First-principles data

| Compound | observed | Functional | a [Å] |
|---|---|---|---|
| double perovskite Ba2ScNbO6 | a = 8.234 Å (X-ray powder diffraction) | DFT-PBEsol | 8.199 |